Simulation summary

monoclinic Ga3AlSbAs3 [#8] | PBE | theoretical density 4.793 g/cc | mean nearest-neighbor separation 2.508 Å | unit-cell parameter a 13.76 Å | unit-cell parameter b 4.146 Å | unit-cell edge length c 7.186 Å | conventional unit cell angle β 99.99 degrees
GaAl3As4 [P2/m], -1% biaxial strain in the (100) plane | PBE | average volume per atom 18.8 Å3/atom
trigonal AgZnVF6 [#163] | PBE+U | average volume per atom 13.2 Å3/atom
rhombohedral PbSiN2 [#160] | PET-MAD-S 1.6+D3(BJ) (machine-learned potential) (remark: doubtful: the cell is unstable against strain in DFT) | C11 305.7 GPa | C12 93.89 GPa | C13 -1.83 GPa | C33 47.14 GPa | C44 -4.22 GPa
tetragonal Ir5Sn7 [#107], under uniaxial strain of +3% in the [001] direction | PBE | average volume per atom 20.8 Å3/atom
LiGaOTe [P3m1] | PBE | average volume per atom 18.4 Å3/atom
tetragonal TiVO4 [#113], under uniaxial strain of -1% in the [001] direction | WC | DOS within ~0.4 eV of E_F 0.378 states/eV per atom | spin polarization ratio near the Fermi energy 84.63 % | highest spin magnetic moment among all atomic sites 0.877 μ_B
trigonal Mo2SeTe3 [#156], ε_biax = -0.75% in the (0001) plane | HSE06@PBE | computed minimum direct energy gap 1.522 eV
GeSi5N8 [Pm] | GFN1-xTB (tight binding) | hole conductivity effective mass (directional harmonic mean) 1.833 mₑ
trigonal W4Se5Te3 [#156] | optB86b-vdW | electron effective mass m* 0.48 mₑ
cubic InBSF4 [#216] | SevenNet-l3i5 (machine-learned potential) | average volume per atom 13.8 Å3/atom
rhombohedral AlNi [#166] | AM05 | average volume per atom 12.2 Å3/atom; vs observed: AlNi (Pm-3m): volume 11.96 Å³/atom (diffraction)